DFT results

At the r2SCAN meta-GGA level, UV2O8 (Cmm2) shows a D_calc of 5.48 g/cm^3, an energy relative to competing phases of 69 meV per atom and a cohesive energy per atom of 6.12 eV atom⁻¹. Experimentally, UV2O8 (orthorhombic, Pnma) has a density of 4.43 g/cm³ (experimental density).
At the r2SCAN+rVV10 level, NbNaS₂ (P6₃/mmc, #194) shows a conduction-band effective mass of 0.62 m_0.
At the r2SCAN+rVV10 level, CuZr₂Sb₃ (P4̄m2, #115) shows a D_calc of 7.70 g/cm^3, an energy relative to competing phases of 66 meV per atom, a cohesive energy per atom of 4.60 eV atom⁻¹ and a DOS at the Fermi level of 0.46 per eV per atom.
At the rev-vdW-DF2 level, SbAsTe₃ (P3̄m1, #164) shows a mean atomic volume of 30.9 Å³/atom.
At the r2SCAN meta-GGA level, In₃ZrY₄ (P3̄1m, #162) shows a D_calc of 5.86 g/cm^3, an energy relative to competing phases of 59 meV per atom and a cohesive energy per atom of 4.16 eV atom⁻¹.
At the r2SCAN+rVV10 with independent particles and HSE06's gap, where absorption reaches 1 per μm level, InI (Cmcm) (remark: by direct transitions alone, 0.25 eV above the indirect gap) shows an optical absorption edge taken at α = 1 μm⁻¹ of 1.66 eV.
According to r2SCAN+rVV10, Pb₂SiSe₄ (Pnma, #62) has a mean atomic volume of 27.8 Å³/atom. Experimentally, Pb2SiSe4 (P21/c) has a volume of 27.97 Å³/atom (diffraction).
According to rev-vdW-DF2, AlCl3 (C2/m) has a formation energy from the elements of -1.72 eV atom⁻¹. In experiments on it, the formation enthalpy is -706 kJ/mol (298 K).
According to r2SCAN+rVV10, Pd₂Nb (Immm, #71) has a width of the photon-energy interval showing hyperbolic behaviour of 0.00 eV, a C* (CIE L*C*h) of 2, a lightness in CIE L*a*b* colour space of 78, an a* (+ red, − green) of 2, a CIELAB b* of 0.00 and a lowest of the three principal plasma energies of 4.50 eV.
According to r2SCAN+rVV10, HgSrNa₂Sb₂ (Pmc2₁, #26) has a mean atomic volume of 28.9 Å³/atom.
According to r2SCAN meta-GGA, BaMnAsF (P4/nmm) has a conduction-band effective mass of 2.76 m_0.
According to Boltzmann equation in PET-MAD, on a structure that the potential relaxed and DFT didn't, Li₂ZnGeO₄ (lithium zinc orthogermanate) (Pmn2₁, #31) (temperature: 300) has a direction-averaged lattice thermal conductivity at room temperature from the phonon BTE with a machine-learning interatomic potential of 16.80 W/mK, a largest principal value of the lattice thermal conductivity tensor at room temperature (machine learning interatomic potential, phonon BTE) of 22.31 W/mK, a LTC in the most thermally resistive direction at room temperature from the phonon Boltzmann equation with MLIP force constants of 11.05 W/mK, a max-to-min anisotropy ratio of the phonon thermal conductivity at room temperature from BTE calculations with a machine-learned force field of 2.02, an isotropic average of κl at room temperature in the absence of isotopic disorder (MLFF-based Boltzmann transport calculation) of 17.80 W/mK and an average phonon linewidth-to-frequency ratio at room temperature from the Boltzmann transport equation with a machine-learned interatomic potential of 0.9 %.